Simulation summary

* BaAl₂TiO₆ (R-3, no. 148): MACE-MPA-0+D3(BJ) (machine-learned potential) lowest q = 0 optical phonon frequency ν_opt (minus sign if imaginary) 51.65 cm-1
* HgIn₄Sb₄Te (R3m, no. 160): DFT-LDA calculated band-gap energy 0.00 eV
* K3MnCl5 (I4/mcm), spins alternating (101) planes: DFT (PBEsol) net spin moment 0.00 μ_B/atom
* AlAsSiS (P3m1, no. 156), biaxially strained by -0.5% in the (0001) plane: rMGGAC mh* (harmonic average over directions) 0.641 m₀, median of the optical transition energies 5.719 eV
* Fe₃PtNi₄ (Pmmm, no. 47): PET-OMat-S (machine-learned potential) bulk modulus K 174 GPa
* TaNbRu2Ni4 (Pmm2): DFT (PBEsol) E_f -0.30 eV per atom
* LiGaSe₂ (I-42d, no. 122): HSE06 hybrid DFT calculated min. direct gap 3.188 eV, mh* (harmonic average over directions) 0.475 m₀; vs experiment: band gap = 3.4 eV (powder, optical band gap)
* GaSbSe₃ (Cc, no. 9): r2SCAN meta-GGA calculated band-gap energy 1.08 eV
* V3Ru2 (P4/mmm), -2% biaxial strain in the (110) plane: MVS calculated band-gap energy 0.00 eV
* Mg₂AgGaSeO₃ (Cm, no. 8): SevenNet-0 (machine-learned potential) (remark: without LO-TO splitting) highest-frequency Γ mode without LO–TO splitting 574 cm-1
* CrCu2ZnN (P4/mmm), -3% biaxial strain in the (001) plane: DFT-LDA volume per atom 10.4 Å3/atom
* CuGaBr₄ (I-4, no. 82): AM05 isotropic shear modulus μ (Hill approximation) 5.41 GPa, Young's modulus (Voigt–Reuss–Hill average) 12.84 GPa, C11 11.32 GPa, C12 0.90 GPa, C13 6.75 GPa
* NbZrN₂ (C2/m, no. 12): DFT-LDA volume per atom 11.0 Å3/atom
* Zn₆S₂Te₃Se (P1, no. 1), at 4 GPa: r2SCAN meta-GGA calculated band-gap energy 1.97 eV
* C₁₃H₁₂N₂O₂ (P-1, no. 2), biaxially strained by +1.6% in the (001) plane: HSE06+D3 strain perpendicular to the (001) plane -1.919 %
* Cu2Ag7 (P-31m), at 3 GPa: r2SCAN meta-GGA length of lattice vector a 4.883 angstrom, unit-cell parameter c 6.837 angstrom, ρ 10.38 g/cm3, mean nearest-neighbor separation 2.747 angstrom, minimum first-shell distance around Ag 2.745 angstrom, largest Ag–ligand distance in the first coordination shell 2.913 angstrom
* Ca₂LuPt₇P₃ (I-4m2, no. 119): SevenNet-l3i5 (machine-learned potential) E_f -1.08 eV per atom
* Ba2Lu2O5 (C2/m): HSE06+BSE reflectivity at 589 nm 11.16 %, refractive index n (λ = 589 nm) 2.003
* MgMo₅S₈ (F-43m, no. 216), at the lattice parameters of MgMo₅Se₈: MACE-MPA-0 (machine-learned potential) longitudinal sound speed in the polycrystalline material 3.504 km/s, transverse elastic wave velocity in the polycrystal 1.877 km/s, Debye characteristic temperature from elastic data 223.8 K
* Li₂ZnBr₂I₂ (P1, no. 1): r2SCAN meta-GGA electron effective mass m* 0.42 m₀
* CsUZrTe₅ (Pmma, no. 51): PBEsol+SOC electronic DOS in a window of about ±0.4 eV centered on the Fermi energy 0.832 states/eV per atom, maximum atom-resolved spin moment 1.439 μB, max. abs. orbital moment on a single atom 2.140 μB
* TiNb₃Ga₄ (Pmm2, no. 25), +3% biaxial strain in (001), no Poisson relaxation: r2SCAN+SOC electronic DOS in a window of about ±0.2 eV centered on the Fermi energy 0.442 states/eV per atom
* MnGa₂Se₄ (I-4, no. 82), uniaxial ε_[001] = +1%, ε⊥ = 0: PBEsol+DMFT largest persistent d-electron local moment in the paramagnet 4.812 μB, largest instantaneous d-shell moment m_inst 4.832 μB
* DyNiAl2 (Cmcm): DFT (PBEsol) length of lattice vector a 4.030 angstrom, cell parameter along the b axis 9.993 angstrom, unit-cell parameter c 6.879 angstrom, ρ 6.598 g/cm3, mean nearest-neighbor separation 2.522 angstrom